Computed values

Calculations on Sn2HgMgP4 (I-4, No. 82) with HSE06 yield an a of 5.903 Å, a cell parameter along the c axis of 11.53 Å, a calculated density of 4.845 g/cm3, an average nearest-neighbour interatomic distance of 2.526 Å, a shortest Hg–X distance (X in the first shell) of 2.573 Å and a distance from mercury to the furthest atom in its first coordination sphere of 2.573 Å.

With r2SCAN, we obtain for Cr7Mo (I4/mmm, No. 139) (biaxially strained by +1% in the (001) plane) an a of 4.109 Å, a cell parameter along the c axis of 11.46 Å, a calculated density of 7.898 g/cm3, an average nearest-neighbour interatomic distance of 2.488 Å, a shortest Mo–X distance (X in the first shell) of 2.524 Å and a distance from molybdenum to the furthest atom in its first coordination sphere of 2.524 Å.

With HSE06, we obtain for In2Ga4NP4As (P1) (-1% biaxial strain in the (100) plane) an a of 6.658 Å, a unit-cell parameter b of 6.611 Å, a cell parameter along the c axis of 7.358 Å, a calculated density of 4.915 g/cm3, an average nearest-neighbour interatomic distance of 2.226 Å and a shortest As–X distance (X in the first shell) of 2.395 Å.

With HSE06, we obtain for cesium hexafluoroantimonate (CsSbF6) (Fm-3m, No. 225) an a of 9.788 Å, a calculated density of 2.611 g/cm3 and an average nearest-neighbour interatomic distance of 2.034 Å.

Calculations on Al4GaInN3P3 (Cm, No. 8) (under uniaxial strain of +1.5% in the [100] direction) with r2SCAN yield an a of 18.82 Å, a unit-cell parameter b of 3.537 Å, a cell parameter along the c axis of 5.736 Å, a calculated density of 3.717 g/cm3, an average nearest-neighbour interatomic distance of 2.051 Å and a shortest In–X distance (X in the first shell) of 2.203 Å.

Experimentally, Sr2GeSe4 (Ama2) has a = 10.284, b = 10.543, c = 7.411 Å (X-ray diffraction, on the paper's own axes) and a density of 4.66 g/cm³ (orthorhombic, calculated from lattice parameters). With r2SCAN, we obtain for gamma-Sr2GeSe4 an a of 10.36 Å, a unit-cell parameter b of 10.66 Å, a cell parameter along the c axis of 7.460 Å, a calculated density of 4.543 g/cm3 and an average nearest-neighbour interatomic distance of 2.556 Å.

With r2SCAN, we obtain for ordered Cs0.25K0.75H (I4/mmm, No. 139) (under 1.5 GPa pressure) an a of 5.723 Å, a cell parameter along the c axis of 11.31 Å, a calculated density of 2.280 g/cm3, an average nearest-neighbour interatomic distance of 2.759 Å, a shortest Cs–X distance (X in the first shell) of 2.861 Å and a distance from cesium to the furthest atom in its first coordination sphere of 3.020 Å.

With r2SCAN, we obtain for ordered Mg0.5Zn0.5S (R3m, No. 160) (biaxially strained by -3% in the (0001) plane) an a of 3.783 Å, a cell parameter along the c axis of 19.57 Å, a calculated density of 3.159 g/cm3, an average nearest-neighbour interatomic distance of 2.337 Å, a shortest Mg–X distance (X in the first shell) of 2.379 Å and a distance from magnesium to the furthest atom in its first coordination sphere of 2.442 Å.

With HSE06+D3, we obtain for Bi2STeCl2 (P3m1, No. 156) (under uniaxial strain of +2% in the [0001] direction) an a of 4.128 Å, a cell parameter along the c axis of 12.89 Å, a calculated density of 5.660 g/cm3, an average nearest-neighbour interatomic distance of 2.872 Å, a shortest S–X distance (X in the first shell) of 2.728 Å and a distance from sulfur to the furthest atom in its first coordination sphere of 2.728 Å.

Calculations on ordered GaAs0.8Sb0.2 (R3m, No. 160) with r2SCAN yield an a of 4.076 Å, a cell parameter along the c axis of 49.92 Å, a calculated density of 5.342 g/cm3 and an average nearest-neighbour interatomic distance of 2.468 Å.

With r2SCAN, we obtain for GaY2Sc3N6 (P-6m2, No. 187) an a of 3.825 Å, a cell parameter along the c axis of 13.65 Å, a calculated density of 4.477 g/cm3 and an average nearest-neighbour interatomic distance of 2.137 Å.

Calculations on B2Al2PAs3 (Cm, No. 8) with r2SCAN yield an a of 13.85 Å, a unit-cell parameter b of 3.640 Å, a cell parameter along the c axis of 6.304 Å, a calculated density of 3.889 g/cm3, an average nearest-neighbour interatomic distance of 2.141 Å and a conventional unit-cell parameter β of 117.1 degrees.

Calculations on Mo3WO12 (Cm) (+1.2% biaxial strain in the (001) plane) with r2SCAN yield an a of 10.84 Å, a unit-cell parameter b of 10.82 Å, a cell parameter along the c axis of 3.870 Å, a calculated density of 4.856 g/cm3, an average nearest-neighbour interatomic distance of 1.758 Å and a shortest Mo–X distance (X in the first shell) of 1.738 Å.

Calculations on Ru2Sc3Mg (P4/mmm, No. 123) with PBEsol yield an a of 3.207 Å, a cell parameter along the c axis of 10.74 Å, a calculated density of 5.429 g/cm3 and an average nearest-neighbour interatomic distance of 2.788 Å.

With r2SCAN, we obtain for Sn2ZnCdAs4 (I-4, No. 82) (under 1.5 GPa pressure) an a of 5.945 Å, a cell parameter along the c axis of 11.84 Å, a calculated density of 5.675 g/cm3, an average nearest-neighbour interatomic distance of 2.515 Å, a shortest Sn–X distance (X in the first shell) of 2.601 Å and a distance from tin to the furthest atom in its first coordination sphere of 2.615 Å.

With r2SCAN, we obtain for La3CuO6 (P2/m) an a of 3.983 Å, a unit-cell parameter b of 5.605 Å, a cell parameter along the c axis of 6.849 Å, a calculated density of 6.439 g/cm3, an average nearest-neighbour interatomic distance of 2.100 Å and a conventional unit-cell parameter β of 103.6 degrees.

With r2SCAN, we obtain for AcSBr (P4/nmm, No. 129) an a of 5.127 Å, a cell parameter along the c axis of 7.338 Å, a calculated density of 5.836 g/cm3, an average nearest-neighbour interatomic distance of 3.099 Å and an average bond length from S to its 4 closest atoms of 2.969 Å.

With HSE06, we obtain for MgAgGaSe2S (P1) an a of 7.090 Å, a unit-cell parameter b of 7.091 Å, a cell parameter along the c axis of 7.183 Å, a calculated density of 4.439 g/cm3 and an average nearest-neighbour interatomic distance of 2.394 Å.

With r2SCAN, we obtain for SnSi2 (Imma, No. 74) an a of 4.056 Å, a unit-cell parameter b of 12.35 Å, a cell parameter along the c axis of 5.822 Å, a calculated density of 3.985 g/cm3, an average nearest-neighbour interatomic distance of 2.437 Å and a shortest Sn–X distance (X in the first shell) of 2.597 Å.

In the lab, PbSe2 (I4/mcm) shows a = 6.427, c = 7.703 Å (powder X-ray diffraction). Calculations on lead diselenide (PbSe2) (I4/mcm, No. 140) with r2SCAN yield an a of 6.477 Å, a cell parameter along the c axis of 7.804 Å, a calculated density of 7.408 g/cm3, an average nearest-neighbour interatomic distance of 2.653 Å, a shortest Pb–X distance (X in the first shell) of 3.204 Å and a distance from lead to the furthest atom in its first coordination sphere of 3.204 Å.

With r2SCAN, we obtain for Ga2InPAs2 (P3m1, No. 156) an a of 4.055 Å, a cell parameter along the c axis of 10.00 Å, a calculated density of 5.072 g/cm3 and an average nearest-neighbour interatomic distance of 2.442 Å.

Calculations on HfBi2MgO6 (R3, No. 146) with HSE06 yield an a of 5.735 Å, a cell parameter along the c axis of 14.45 Å, a calculated density of 8.675 g/cm3, an average nearest-neighbour interatomic distance of 2.078 Å, a shortest O–X distance (X in the first shell) of 2.021 Å and a distance from oxygen to the furthest atom in its first coordination sphere of 2.626 Å.

Experimentally, LiH (rock salt, Fm-3m) has a density of 0.77 g/cm³ (X-ray density). Calculations on lithium hydride (LiH) (R3m, No. 160) with r2SCAN yield an a of 2.788 Å, a cell parameter along the c axis of 14.62 Å, a calculated density of 0.805 g/cm3, an average nearest-neighbour interatomic distance of 1.997 Å, a shortest Li–X distance (X in the first shell) of 1.989 Å and a distance from lithium to the furthest atom in its first coordination sphere of 2.077 Å.

With r2SCAN, we obtain for PtRh2Ru (I-4m2, No. 119) (under uniaxial strain of +0.5% in the [001] direction) an a of 3.810 Å, a cell parameter along the c axis of 7.741 Å, a calculated density of 14.84 g/cm3, an average nearest-neighbour interatomic distance of 2.694 Å, a shortest Rh–X distance (X in the first shell) of 2.694 Å and a distance from rhodium to the furthest atom in its first coordination sphere of 2.716 Å.

Experiment gives GeO2 (phase not stated) a density of 4.25 g/cm³. Calculations on alpha-PbO2-type GeO2 (Pbcn) with r2SCAN yield an a of 4.310 Å, a unit-cell parameter b of 5.326 Å, a cell parameter along the c axis of 4.771 Å, a calculated density of 6.346 g/cm3, an average nearest-neighbour interatomic distance of 1.866 Å and an average bond length from Ge to its 6 closest atoms of 1.893 Å.

Calculations on Ga2Cu2ScLa (P-3m1, No. 164) (under 3 GPa pressure) with r2SCAN yield an a of 4.268 Å, a cell parameter along the c axis of 7.094 Å, a calculated density of 6.682 g/cm3, an average nearest-neighbour interatomic distance of 2.652 Å and an avg. NN distance at the La site (14 neighbors) of 3.320 Å.

In experiments on CaO2 (Pna21), a = 7.103, b = 3.594, c = 5.926 Å (synchrotron powder X-ray diffraction, on the paper's own axes). In experiments on CaO2 (I4/mmm), the density is 3.23 g/cm³. With r2SCAN, we obtain for calcium peroxide (CaO2) (Pna21, No. 33) an a of 7.036 Å, a unit-cell parameter b of 3.581 Å, a cell parameter along the c axis of 5.907 Å, a calculated density of 3.217 g/cm3 and an average nearest-neighbour interatomic distance of 1.783 Å.

In experiments on FeVSb (F-43m), a = 5.82 Å (powder). With PBEsol, we obtain for cubic FeVSb an a of 5.722 Å, a calculated density of 8.102 g/cm3, an average nearest-neighbour interatomic distance of 2.478 Å, a shortest V–X distance (X in the first shell) of 2.478 Å and a distance from vanadium to the furthest atom in its first coordination sphere of 2.478 Å.

With r2SCAN, we obtain for RhCuScSi2 (I-4m2, No. 119) an a of 3.859 Å, a cell parameter along the c axis of 10.03 Å, a calculated density of 5.947 g/cm3 and an average nearest-neighbour interatomic distance of 2.452 Å.

Calculations on HfSeH2 (R3m) (-2.25% biaxial strain in the (0001) plane) with HSE06 yield an a of 3.395 Å, a cell parameter along the c axis of 13.79 Å, a calculated density of 9.391 g/cm3, an average nearest-neighbour interatomic distance of 2.141 Å, a shortest Se–X distance (X in the first shell) of 2.582 Å and a distance from selenium to the furthest atom in its first coordination sphere of 3.161 Å.

Calculations on ZnCdSeTe (P3m1, No. 156) (biaxially strained by -3% in the (0001) plane) with HSE06 yield an a of 4.201 Å, a cell parameter along the c axis of 14.57 Å, a calculated density of 5.731 g/cm3, an average nearest-neighbour interatomic distance of 2.575 Å, a shortest Se–X distance (X in the first shell) of 2.462 Å and a distance from selenium to the furthest atom in its first coordination sphere of 2.626 Å.

In experiments on unstrained SrCO3 (strontianite, Pnma), the density is 3.7 g/cm³ (298 K). Calculations on strontium carbonate (SrCO3) (R3m, No. 160) (under uniaxial strain of +0.75% in the [0001] direction) with HSE06 yield an a of 5.133 Å, a cell parameter along the c axis of 8.682 Å, a calculated density of 3.713 g/cm3, an average nearest-neighbour interatomic distance of 1.539 Å, a shortest Sr–X distance (X in the first shell) of 2.558 Å and a distance from strontium to the furthest atom in its first coordination sphere of 2.749 Å.